Simulation summary

Neutral interstitial O (O_i) in cubic La2O3 (Ia-3) (40-atom supercell) was studied in DFT-r2SCAN, where its displacement d_max of the most displaced host atom equals 1.214 Å.
A freestanding sheet of trigonal GeBrI (P3m1) (2L) was studied in rev-vdW-DF2, where its average nearest-neighbor distance equals 2.899 Å, its out-of-plane distance between the outermost atoms equals 9.972 Å and its average interlayer spacing equals 6.593 Å.
LaSiGeTaO8 (I-4m2) was studied in DFT-PBEsol, where its electron effective mass m* equals 0.62 m_0.
The (10-10) surface of Ir2AlSi2 (P-3m1) (10.7 Å film) was studied in DFT-PBEsol, where its calculated electronic band gap equals 0.00 eV.
Measurements on bulk ZrO2 (P21/c) find a band gap of 5.5 eV. A (001) slab of baddeleyite (ZrO2) (5.2 Å slab) was studied in HSE06@PBE, where its calculated electronic band gap equals 5.86 eV.
Within DFT-PBEsol, a (110)-oriented slab of ScVSi4 (~8 Å thick, indexed on the ordered crystal's axes, outermost Sc replaced by Y) (remark: doubtful: the cells may differ in a second way, such as a distortion that only some of them made, so their differences needn't come from the stated change) is found to have a total magnetic moment per atom of 0.05 Bohr magnetons per atom.
monoclinic InGaScAlO6 (Cm) was studied in DFT-PBEsol, where its arithmetic mean of the Voigt and Reuss shear moduli equals 64.49 GPa, its E_VRH equals 169.4 GPa, its maximum zone-centre phonon frequency ω_max of the modelled cell equals 738.9 1/cm, its Poisson's ratio νH in the Hill approximation equals 0.313, its polycrystalline longitudinal elastic wave velocity vl equals 6.918 km/s and its vt (polycrystal) equals 3.607 km/s.
orthorhombic TaNb2CN2 (Immm) was studied in DFT-PBE, where its heat of formation equals -0.87 eV/atom.
Within DFT-PBEsol, a (100) slab of orthorhombic ordered Cd0.5Zn0.5O (Pmn2_1) (10.2 Å slab) is found to have an ionization energy of 5.83 eV.
A (100) slab of tetragonal LiTiO2 (I4_1/amd) (6.1 Å slab) was studied in DFT-PBE, where its E_vac − EF equals 2.37 eV.
Within DFT-PBEsol, a (101) slab of tetragonal HfWO4 (P4/mmm) (11.4 Å slab) is found to have a surface energy γ of 1.06 J/m².
Within vdW-DF-C09, a sheet of NbSTe (R3m) (1 layer) is found to have a mean density of states in a window of roughly ±0.2 eV centred on EF of 0.898 states/eV per atom.